First-principles data

## lanthanum niobium oxide (LaNbO4) (space group #13)
MACE-MPA-0+D3(BJ) (machine-learned potential) results
cell volume per atom: 14 Å^3/atom
experiment: LaNbO4 (C2/c): volume 13.85 Å³/atom (diffraction)